Compound & Symmetry & Case & Method & Remark & Volume [Å3/atom] & expt. \\
\hline
C15 Co₂Nb & Fd3̄m & under uniaxial strain of +2% in the [111] direction & LDA & - & 12.1 & unstrained Co2Nb (Fd-3m): volume 12.95 Å³/atom (diffraction) \\
AlGa₆YN₈ & P4̄2m & - & GFN1-xTB (tight binding) & - & 12.6 & - \\
RbCs₃H₄Se₄ & P1 & - & HSE06 & - & 33.9 & - \\
MnCeSi & P4/nmm & - & SOGGA11 & - & 18.9 & - \\
TiTaCr4 & F-43m & - & PBEsol & - & 13.2 & - \\
Au₄Rh₄Pt & I4/mmm & - & PET-OMat-S (machine-learned potential) & - & 15.9 & - \\
CaSrSi & P4₂/mmc & - & SevenNet-0 (machine-learned potential) & - & 33.5 & CaSrSi (Pnma): volume 30.63 Å³/atom (diffraction) \\
Mg3La & Pm-3m & - & HSE06 & - & 28.3 & Mg3La (Fm-3m): volume 26.29 Å³/atom (diffraction) \\
RuTa₂Ti & F4̄3m & at a pressure of 9 GPa & MS2 & - & 15.4 & - \\
MgPbSn4Se3S3 & P2/m & - & r2SCAN & - & 25.6 & - \\
AsFCl₂ & Cm & - & HSE06+D3(BJ) & doubtful: it relaxed to a cell whose proportions differ from the given one's by over 8% & 26.2 & - \\
Cu8Ga & I4/mmm & - & r2SCAN & - & 11.8 & - \\
BaAs₂Bi & C2/m & - & r2SCAN+D3(BJ)-ATM & - & 31.2 & - \\
Cu6SnWS8 & F-43m & - & r2SCAN+SOC & - & 19.7 & - \\
ordered Al₀.₂Ga₀.₈As & R3m & - & PET-OMat-S (machine-learned potential) & - & 23.8 & - \\
dimagnesium silicate & Cmc2₁ & +1.2% equibiaxial strain in (001) & rigid-ion Morse (force field) & - & 9.3 & unstrained Mg2SiO4 (Pnma): volume 10.37 Å³/atom (295 K, diffraction) \\
GeNb₂GaSb₂ & P4̄m2 & - & PET-OMat-S (machine-learned potential) & - & 19.5 & - \\
Sn₃Pb₃S₄Se₂ & P3m1 & under uniaxial strain of +1% in the [0001] direction & LDA & - & 24.7 & - \\
ZnCu₂GeSeS₃ & Cm & - & HSE06 & - & 19.6 & - \\
Al₅Pt₄Rh & P4/mmm & - & LAK & - & 14.4 & - \\
Zn₂Ag₂LaMg & P3̄m1 & - & SevenNet-0 (machine-learned potential) & - & 21.2 & - \\
Al₂Cr₃MnB₄ & Cm & - & PET-OMat-S (machine-learned potential) & - & 9.3 & - \\
In₂Cu₂SO₃ & Cm & - & r2SCAN & - & 14.7 & - \\
ZnGePAs & Cc & - & WC & - & 21.1 & - \\